Experiment gives CdMgC2O6 (R-3) a volume of 10.30 Å³/atom (diffraction). HSEsol gives cadmium dolomite (CdMgC$_2$O$_6$) a cell volume per atom of 10.1 Å³ per atom.
HSE06 predicts that Al1 Ir1 Mg1 Zr1 [F$\bar{4}$3m] has a calculated direct band gap of 2.030 eV, a hole eff. mass (directional harmonic avg.) of 0.561 m₀, a shear modulus (VRH average) of 70.80 GPa, a Hill-averaged Young's modulus of 184.3 GPa, an elastic modulus C$_{11}$ of 205.8 GPa and an elastic modulus C$_{12}$ of 129.0 GPa.
MACE-MPA-0 (machine-learned potential) gives Al3 As1 In1 P3 [Pm] (fixed GaAl$_3$P$_3$As cell) a wavenumber of the lowest-lying optical phonon at the Brillouin zone centre (negative if imaginary) of 65.34 cm-1.
PET-MAD-S 1.6 (machine-learned potential) gives C2 Ge1 Si5 [R3m] (remark: without LO-TO splitting) a highest optical phonon frequency at Γ of 811 cm-1.
r2SCAN+SOC predicts that C5 Mo1 W4 [P$\bar{6}$m2] has a calculated bandgap energy of 0.00 eV.
r2SCANh+SOC gives I3 Pb1 Rb1 [Pnma] a calculated bandgap energy of 2.55 eV.
r²SCAN predicts that LaCS [C2/m] has a mean high-frequency relative permittivity of 5.866 and a zero-frequency electronic refractive index (directional average) of 2.422.
AM05 predicts that Al5 As3 In2 N4 [Cm] (remark: doubtful: it includes the strain energy of another functional's geometry) has a formation energy per atom of -0.52 eV per atom.
rVV10 predicts that At8 Be1 Zn3 [C2] has a cell volume per atom of 39.4 Å³ per atom.
PBEsol gives BaCaSe2 [P63/mmc] (on the lattice of BaCaS2) (remark: without LO-TO splitting) a highest optical phonon frequency at Γ of 271 cm-1.
SevenNet-l3i5 (machine-learned potential) predicts that Ba2 Cr2 F2 O1 Se2 [I4/mmm] (remark: not the ground state) has a wavenumber of the lowest-lying optical phonon at the Brillouin zone centre (negative if imaginary) of -130.7 cm-1.
Measurements on MoTe2 (P63/mmc) at ambient pressure find a volume of 24.96 Å³/atom (diffraction). rev-vdW-DF2 predicts that 2H-MoTe$_2$ (at 2 GPa) has a cell volume per atom of 24.5 Å³ per atom.
LDA predicts that As1 Cl6 Mg1 Rb1 [P312] has a cell volume per atom of 27.5 Å³ per atom.
Experimentally, Ga2O3 (C2/m) has a smallest direct gap of 4.76 eV (β, monoclinic). MS-B86bl predicts that beta-Ga$_2$O$_3$ [C2/m] has a calculated direct band gap of 2.688 eV.
PBEsol gives Ta1 W2 [Cmmm] an e-ph coupling constant of 0.184 and an electron MFP at 300 K of 24.03 nm.
HSE06+D3(BJ) gives As1 Bi1 Se3 [R3m] a formation energy per atom of -0.22 eV per atom.
PET-OMat-S (machine-learned potential) gives AlB2P2As [I-4m2] (-1.5% biaxial strain in the (100) plane) a strain energy E$_s$ of 6.224 meV per atom and a ⟨σ$_∥$⟩ (tension positive) of -4.352 GPa.
PET-MAD-S 1.6 (machine-learned potential) predicts that Cs2 Ge1 P2 [Ibam] has a formation energy per atom of -0.53 eV per atom.
When unstrained Br1 Cs1 F6 (R-3) is measured, the volume is 17.48 Å³/atom (diffraction). r2SCAN+D4 gives Br1 Cs1 F6 [R$\bar{3}$m] (biaxially strained by +1.5% in the (11$\bar{2}$0) plane) a cell volume per atom of 18.7 Å³ per atom.
r²SCAN predicts that Y3LuCo4C4 [I-42m] has an electronic density of states near the Fermi level (within about 0.4 eV) of 0.463 states/eV per atom, a spin polarization around the Fermi energy of -23.21 %, an ω$_{max}$(Γ) of the simulation cell of 835.7 cm-1, a largest atomic spin magnetic moment of 1.162 μB and a mixing energy relative to YCoC and LuCoC in the P42/mmc structure of 2.125 meV per atom.
SCAN gives S1 Ti1 [P$\bar{6}$2m] an electronic density of states near the Fermi level (within about 0.2 eV) of 0.576 states/eV per atom.
In the lab, KO3Cl (P21/m) shows a volume of 17.05 Å³/atom (diffraction). MACE-MPA-0 (machine-learned potential) predicts that monoclinic KO$_3$Cl has a cell volume per atom of 19.1 Å³ per atom.
TM predicts that Al3 Co1 Ta2 [R$\bar{3}$m] (uniaxial strain ε = +0.5% along [11$\bar{2}$0]) has a cell volume per atom of 14.4 Å³ per atom.
r2SCAN+rVV10 predicts that TiAl3-type Pd$_3$In has a cell volume per atom of 15.9 Å³ per atom.
r²SCAN predicts that Ca2 Cd1 O3 [P$\bar{3}$m1] (fixed Ca$_2$MgO$_3$ cell) has a wavenumber of the lowest-lying optical phonon at the Brillouin zone centre (negative if imaginary) of 134.4 cm-1, a mean high-frequency relative permittivity of 3.962, a zero-frequency electronic refractive index (directional average) of 1.990 and a refractive index difference n$_e$ − n$_o$ of -0.017.
r2SCAN+SOC predicts that Nb5 Ti2 [R$\bar{3}$m] has a calculated bandgap energy of 0.00 eV.
DD-r2SCANH predicts that Ge2 Ni1 Pt1 Ti2 [R3m] has a calculated direct band gap of 1.574 eV.
WC predicts that Al1 Ru3 W2 [P4/mmm] (fixed Ti$_2$Ru$_3$Al cell) has an electronic density of states near the Fermi level (within about 0.2 eV) of 1.056 states/eV per atom.
r²SCAN gives Mg1 Se3 Te2 Zn4 [Cm] (biaxially strained by -1% in the (001) plane) a cell volume per atom of 25.5 Å³ per atom.
PBEsol gives Hf1 Mg2 O6 Ti1 [R3] (uniaxial strain ε = -0.75% along [0001]) a wavenumber of the lowest-lying optical phonon at the Brillouin zone centre (negative if imaginary) of 188.5 cm-1, a mean high-frequency relative permittivity of 4.746, a zero-frequency electronic refractive index (directional average) of 2.178 and a refractive index difference n$_e$ − n$_o$ of -0.058.
HSE06 gives Al1 Ga3 Sb4 [Amm2] a unit-cell edge length a of 4.351 angstrom, a unit-cell edge length b of 8.695 angstrom, a lattice constant c of 12.28 angstrom, a crystal density of 5.170 g/cm^3, an avg. NN distance r$_{NN}$ of 2.660 angstrom and a shortest center-to-vertex distance in the Ga coordination polyhedron of 2.658 angstrom.
PET-OMat-S (machine-learned potential) predicts that Ag1 Cu3 Ni1 [Cm] has a shear modulus (VRH average) of 41.99 GPa, a Hill-averaged Young's modulus of 114.6 GPa, an ω$_{max}$(Γ) of the simulation cell of 220.9 cm-1, a mixing energy relative to NiCu$_4$ and NiAg$_4$ in the I4/m structure of 56.19 meV per atom, a Poisson's ratio (Hill) of 0.364 and a longitudinal wave velocity of the polycrystalline aggregate of 4.595 km s⁻¹.